First-principles data

Calculations on Zn7SSe6 in Imm2 with GW (G₀W₀@r2SCAN) yield a calculated max. energy gap near E_F of 2.726 eV and a calculated E_LUMO − E_HOMO of 2.726 eV.
With EV93, we obtain for Pb_Ga in GaAgFr2F6 in Fm-3m (substituted fraction x = 1/4) (remark: doubtful: the moment doesn't fit the electron count, so bands are partly filled on this k-mesh) a calculated max. energy gap near E_F of 3.117 eV and a calculated E_LUMO − E_HOMO of 0.000 eV.
Calculations on Al3Ga2Sc3N8 in P3m1 with HSE06 yield a calculated max. energy gap near E_F of 3.838 eV and a calculated E_LUMO − E_HOMO of 3.838 eV.
With LDA, we obtain for BiGa8Se7 in Aem2 (two widely spaced dopants) (remark: doubtful) a calculated max. energy gap near E_F of 0.366 eV.
With DD-r2SCANH, we obtain for a neutral O interstitial in K2SrCd2O4 in C2/m (27-atom cell) a calculated max. energy gap near E_F of 3.780 eV and a calculated E_LUMO − E_HOMO of 3.780 eV.
Calculations on Cl_S in Cs2SeS2 in Cmc2_1 (substituted fraction x = 1/12) with HSE06 yield a calculated max. energy gap near E_F of 1.168 eV, a calculated E_LUMO − E_HOMO of 1.168 eV, a total spin magnetic moment of the cell of 1 μ_B and a maximum local spin moment of 0.283 μ_B.
With vdW-DF3-opt2, we obtain for LiC2O2 in C2/m a calculated max. energy gap near E_F of 2.224 eV and a calculated E_LUMO − E_HOMO of 2.224 eV.
With r2SCAN+rVV10, we obtain for Cr_Ni in NiNa2O2 in Cmc2_1 (substituted fraction x = 1/6) a calculated max. energy gap near E_F of 0.979 eV and a calculated E_LUMO − E_HOMO of 0.979 eV.
With PBEsol0, we obtain for neutral v_O (site 4 of 5) in BiLa2O5 in P1 (simulation box of 32 atoms) a calculated max. energy gap near E_F of 3.172 eV and a calculated E_LUMO − E_HOMO of 3.172 eV.
Calculations on Zn5CdS5Se in Cm with r2SCAN yield a calculated max. energy gap near E_F of 1.915 eV and a calculated E_LUMO − E_HOMO of 1.915 eV.
Calculations on Ba2Bi2O2Se3 in C2/m with r2SCAN yield a calculated max. energy gap near E_F of 1.669 eV and a calculated E_LUMO − E_HOMO of 1.669 eV.
Calculations on Bi3InSe6 in Cm with HSE06+D3(BJ) yield a calculated max. energy gap near E_F of 0.782 eV and a calculated E_LUMO − E_HOMO of 0.782 eV. Experiment gives Bi1.5In0.5Se3 (alloy, R-3m) a band gap of 0.6 eV (film, optical).
Calculations on Al2SSe2 in I4_1md with r2SCAN yield a calculated max. energy gap near E_F of 3.143 eV and a calculated E_LUMO − E_HOMO of 3.143 eV.
Calculations on S_Cl in LuLiRb2Cl6 in Fm-3m (substituted fraction x = 1/24) with r2SCAN (remark: doubtful: the run may have ended in a false, metastable or unconverged electronic or spin state) yield a calculated max. energy gap near E_F of 4.538 eV and a calculated E_LUMO − E_HOMO of 0.000 eV.
Calculations on P_S (site 2 of 4) in Zn7MgS4Se4 in Cm (substituted fraction x = 1/8) with HSE06 yield a calculated max. energy gap near E_F of 2.374 eV and a calculated E_LUMO − E_HOMO of 0.000 eV.
Calculations on Zn substituting for Mn in Cs2MnF5 in P4/mmm (1 in 4) with r2SCAN50 (remark: not the ground state) yield a calculated max. energy gap near E_F of 7.449 eV, a calculated E_LUMO − E_HOMO of 7.449 eV, a total spin magnetic moment of the cell of 11 μ_B and a maximum local spin moment of 3.516 μ_B.
With r2SCAN+rVV10, we obtain for Co substituting for Mo in scheelite-type BaMoO4 in I41/a (1 in 4) (remark: doubtful) a calculated max. energy gap near E_F of 1.336 eV. In the lab, undoped BaMoO4 (scheelite, I41/a) shows an optical gap of 4.3 eV (powder, solid-state synthesis at 900 C, crystallite size 154 nm, UV-Vis absorption).
With revM06, we obtain for YFrO2 in P6_3/mmc a calculated max. energy gap near E_F of 5.915 eV and a calculated E_LUMO − E_HOMO of 5.915 eV.
Calculations on Ba substituting for La in K2AcLaS4 in P2/m (1 in 4) with PBEsol (remark: doubtful: the moment doesn't fit the electron count, so bands are partly filled on this k-mesh) yield a calculated max. energy gap near E_F of 2.709 eV and a calculated E_LUMO − E_HOMO of 0.000 eV.
With HSE06, we obtain for MgB7 in Imma a calculated max. energy gap near E_F of 2.156 eV and a calculated E_LUMO − E_HOMO of 2.156 eV. Experimentally, it has a band gap of 1.9 eV (single crystal, UV-vis spectroscopy).
With HSE06, we obtain for Se_Al in calcium titanate-type Al2MgO4 (substituted fraction x = 1/12) a calculated max. energy gap near E_F of 2.221 eV, a calculated E_LUMO − E_HOMO of 2.221 eV and a total spin magnetic moment of the cell of 1 μ_B.
With r2SCAN, we obtain for Al_Ga (site 2 of 2) in GaLiRb2F6 in R-3m (substituted fraction x = 1/4) a calculated max. energy gap near E_F of 7.443 eV and a calculated E_LUMO − E_HOMO of 7.443 eV.
Calculations on Cu substituting for Ni in BaNiO3 in P63mc (1 in 6) with HSE06 (remark: doubtful) yield a calculated max. energy gap near E_F of 1.081 eV.
With r2SCAN+D3(BJ)-ATM, we obtain for NbLaBa2O6 in C2/m a calculated max. energy gap near E_F of 3.658 eV and a calculated E_LUMO − E_HOMO of 3.658 eV.